{"formula": "Cs2PbI2Br2", "sg": "I4/mmm, tetragonal", "xc": "r2SCAN+rVV10", "vertical energy spacing from the valence band edge to the next band below [eV]": 0.84, "smallest splitting between the lowest and next conduction bands near the conduction band minimum [eV]": 0.00, "minimum energy spacing between the highest and second-highest valence bands near the band edge [eV]": 0.75, "absolute CBM offset between spin channels [eV]": 0.00, "energy separation between the VBM and the opposite-spin valence band edge [eV]": 0.00}
{"formula": "Nb2NS2", "sg": "P-3m1", "case": "wavelength: 633, thickness: 10", "xc": "r2SCAN", "chroma in the L*a*b* color space": 4, "solar absorptivity of a planar surface [%]": 52, "light transmittance τv of a layer of thickness 10 nm under daylight illumination [%]": 34, "hyperbolic bandwidth [eV]": 0.83, "reflectivity difference ΔR between polarisations at λ = 633 nm [points]": 4}
{"formula": "HAsO2", "sg": "Pca2_1, orthorhombic", "xc": "HSE06", "computed Eg (direct) [eV]": 5.00}
{"formula": "SbOBr", "sg": "P2_1/m, monoclinic", "xc": "r2SCAN+D4", "ΔEf [eV/atom]": -1.1}
{"formula": "1T-TaSe2", "sg": "P-3m1, trigonal", "experiment": "TaSe2 (P63/mmc): plasma energy = 0.746 eV (along c, from the spectral weight below 2,000 cm⁻¹, by infrared reflectivity, on a single crystal)", "xc": "r2SCAN, from the Fermi surface", "average plasma frequency [eV]": 4.51}
{"formula": "Cs2BaO2", "sg": "Pbcn, orthorhombic", "xc": "r2SCAN+rVV10 with independent particles and HSE06's gap, at long wavelengths", "zero-frequency birefringence at the independent-particle level": 0.017, "n(0) (IPA)": 1.91}
{"formula": "SrRh2SbAs", "sg": "I4mm, tetragonal", "xc": "r2SCAN", "net spin moment [μ_B/atom]": 0.0}
{"formula": "LiCuTa2O6", "sg": "R3, rhombohedral", "xc": "HSE06", "remark": "without LO-TO splitting", "highest-frequency Γ mode without LO–TO splitting [cm-1]": 914}